Simulation summary

RbCdGeAs2 (P-1, No. 2)
functional: M06-2X
calculated largest energy gap near the Fermi level: 3.425 eV
calculated E_gap (HOMO-LUMO): 3.425 eV

HfTiSnS6 (R3, No. 146), Bi_Hf defect, 1 in 4
functional: SCAN+rVV10
calculated largest energy gap near the Fermi level: 0.592 eV
calculated E_gap (HOMO-LUMO): 0.000 eV

SO3 (P21/c), Nb substituting for S, 1 in 8
functional: rVV10
calculated largest energy gap near the Fermi level: 3.693 eV
calculated E_gap (HOMO-LUMO): 0.658 eV

MgCd2S2Se (Cm, No. 8), neutral Va_S defect (site 3 of 4), 36-atom cell
functional: DSH
calculated largest energy gap near the Fermi level: 2.958 eV
calculated E_gap (HOMO-LUMO): 2.958 eV

BeZn4S3Te2 (R3m, No. 160), Ag_Zn defect (site 3 of 4), 6.25% Ag
functional: r2SCANh
remark: doubtful
calculated largest energy gap near the Fermi level: 0.964 eV

WMo3SSe7 (Pm), neutral Mo vacancy (site 2 of 3), 24-atom cell
functional: DD-PBE0
remark: doubtful
calculated largest energy gap near the Fermi level: 0.448 eV
calculated E_gap (HOMO-LUMO): 0.448 eV

In2Ga4Te5Se, neutral Va_Te defect (site 5 of 5) in a sheet, 36-atom cell
functional: HSEsol
calculated largest energy gap near the Fermi level: 1.865 eV
calculated E_gap (HOMO-LUMO): 1.865 eV

ordered CdSe0.2Te0.8 (I-4m2, No. 119)
functional: PBEsol
remark: doubtful: it relaxed to a cell whose proportions differ from the given one's by over 8%
calculated largest energy gap near the Fermi level: 0.538 eV
calculated E_gap (HOMO-LUMO): 0.538 eV
observed: CdSe0.2Te0.8 (alloy, F-43m): band gap = 1.43 eV (photoluminescence)

MgZn5SSe5 (Cm, No. 8), neutral Va_Se defect (site 2 of 5), 36-atom cell
functional: r²SCAN
calculated largest energy gap near the Fermi level: 2.193 eV
calculated E_gap (HOMO-LUMO): 2.193 eV

CdGePAs (Cc, No. 9), S_P defect, 1 in 8
functional: HSE06
calculated largest energy gap near the Fermi level: 0.701 eV
calculated E_gap (HOMO-LUMO): 0.000 eV

Fr2NaAsBr6 (Fm-3m, No. 225)
functional: OFR2
calculated largest energy gap near the Fermi level: 2.518 eV
calculated E_gap (HOMO-LUMO): 2.518 eV

wolframite-type ScNbO4 (P2/c, No. 13), S_O defect (next to 1 Nb and 2 Sc), 1 in 16
functional: HSE06
calculated largest energy gap near the Fermi level: 3.929 eV
calculated E_gap (HOMO-LUMO): 3.929 eV
observed: undoped ScNbO4 (monoclinic wolframite-type, P2/c): band gap = 4.8 eV (powder, UV-vis diffuse reflectance)

perovskite YGaO3 (Pnma), S substituting for O (4-fold site), 1 in 24
functional: HSE06
calculated largest energy gap near the Fermi level: 4.887 eV
calculated E_gap (HOMO-LUMO): 4.887 eV

hexagonal Mg3BN3
functional: mBJ
calculated largest energy gap near the Fermi level: 2.488 eV
calculated E_gap (HOMO-LUMO): 2.488 eV

PbCd3Se3Te (Pmm2, No. 25), Sb_Te defect, 1 in 4
functional: HSE06
calculated largest energy gap near the Fermi level: 1.624 eV
calculated E_gap (HOMO-LUMO): 0.000 eV

GaAl3P2As2 (Amm2, No. 38), neutral Va_As defect, 32-atom cell
functional: B1WC
remark: doubtful: the moment doesn't fit the electron count, so bands are partly filled on this k-mesh
calculated largest energy gap near the Fermi level: 0.879 eV
calculated E_gap (HOMO-LUMO): 0.000 eV
M_tot per cell: 0.500 μ_B
largest single-site spin moment (m_max): 0.042 μ_B

SbBO3, Zn_Sb defect in a sheet, 1 in 6
functional: HSE06
calculated largest energy gap near the Fermi level: 3.277 eV
calculated E_gap (HOMO-LUMO): 0.972 eV
M_tot per cell: 1 μ_B
largest single-site spin moment (m_max): 0.189 μ_B

CaSnP2O8 (C2/m), Pb substituting for Sn, 1 in 4
functional: HSE06
calculated largest energy gap near the Fermi level: 4.022 eV
calculated E_gap (HOMO-LUMO): 4.022 eV

Al6AsSb5 (Pmm2, No. 25)
functional: SCAN+rVV10
calculated largest energy gap near the Fermi level: 1.056 eV
calculated E_gap (HOMO-LUMO): 1.056 eV

CsTaP2O8 (C2/m), Ge substituting for P, 1 in 6
functional: r²SCAN
calculated largest energy gap near the Fermi level: 3.318 eV
calculated E_gap (HOMO-LUMO): 0.686 eV

Sr2SnO4 (Cmce, No. 64), vanadium-on-strontium substitution, 25% V
functional: HSE06
calculated largest energy gap near the Fermi level: 2.711 eV
calculated E_gap (HOMO-LUMO): 2.711 eV
M_tot per cell: 1 μ_B
largest single-site spin moment (m_max): 0.775 μ_B
observed: undoped Sr2SnO4 (Cmce): optical gap = 4.6 eV (roughly, at an unstated temperature, by optical absorption)

SrGeP2 (I-42d), Na substituting for Sr, 1 in 8
functional: HSE06
calculated largest energy gap near the Fermi level: 1.322 eV
calculated E_gap (HOMO-LUMO): 0.000 eV

RbScIn2Cl6 (R3, No. 146), neutral Sc_In defect (site 2 of 2), 40-atom cell
functional: MN15
calculated largest energy gap near the Fermi level: 2.852 eV
M_tot per cell: 2 μ_B
largest single-site spin moment (m_max): 0.673 μ_B

CdZn6O7 (C2, No. 5), neutral Va_O defect (site 2 of 4), 28-atom cell
functional: vdW-DF-cx
calculated largest energy gap near the Fermi level: 1.484 eV
calculated E_gap (HOMO-LUMO): 1.484 eV